| Compound | Space group | System | experiment | Functional | Remark | Result |
|---|---|---|---|---|---|---|
| BiRuO3 | R3c, rhombohedral | uniaxially strained by -1.5% along [0001] | - | DFT-PBE | - | mean transverse strain 0.336 % |
| hcp Mg | - | at 0.5 GPa | Mg (P63/mmc) at ambient pressure: volume = 23.24 Å³/atom (diffraction) | PET-MAD-S 1.6 (machine-learned potential) | - | volume 22 Å³/atom |
| BiGaO3 | Pm-3m, cubic | - | - | DFT-PBE | doubtful | hole mass (harmonic mean over directions) 1.382 m_e |
| NbV | Cmmm, orthorhombic | -2.4% (010) biaxial strain | - | MACE-MPA-0 (machine-learned potential) | - | energy relative to the unstrained cell 15.67 meV/atom; mean in-plane stress, positive in tension -7.337 GPa |
| ZrTiWSi6 | P2, monoclinic | - | - | optB88-vdW | - | formation energy -0.3 eV/atom |
| β-quartz SiO2 | - | - | SiO2 (P42/mnm): optical gap = 8.75 eV (single crystal, 290 K, optical absorption threshold) | GLLB-SC | - | calculated smallest direct gap 9.752 eV |
| D023 HfAl3 | - | - | formation enthalpy = -148 kJ/mol (give or take 0.021, at 300 K, by direct drop calorimetry) | revTPSS | - | formation energy -0.4 eV/atom |
| LuInGa2O6 | P-3m1, trigonal | - | - | hybrid DFT (HSE06) | - | calculated band gap 3.6 eV |
| SrBiCuS3 | Cmcm, orthorhombic | - | - | MACE-MPA-0 (machine-learned potential) | - | volume 23 Å³/atom |
| Al4PAs3 | Pmm2 | +2% biaxial strain in the (001) plane | - | DFT-PBEsol | - | calculated band gap 1.1 eV |
| beta-MgCl2 | P-3m1, trigonal | - | MgCl2 (R-3m): band gap = 9.2 eV | DFT-PBEsol | - | calculated smallest direct gap 5.395 eV |
| ScRh6C2Se2 | Pm, monoclinic | +1% (010) biaxial strain | - | DFT-PBEsol | - | calculated band gap 0.0 eV |
| cochromite (CoCr2O4) | - | - | band gap = 2.5 eV (single crystal, 10 K, optical conductivity onset from reflectivity) | DFT-PBEsol | - | calculated band gap 0.4 eV |
| wurtzite CdSe | P63mc | - | volume = 28.05 Å³/atom (diffraction) | DFT (r2SCAN) | - | volume 29 Å³/atom |
| MnHg2Ga2 | Fmmm | - | - | MACE-MPA-0 (machine-learned potential) | not the ground state | volume 22 Å³/atom |
| Cs2NaYCl6 | Fm-3m, cubic | at 1 GPa | - | DFT-PBEsol | - | electron effective mass 1.21 m_e |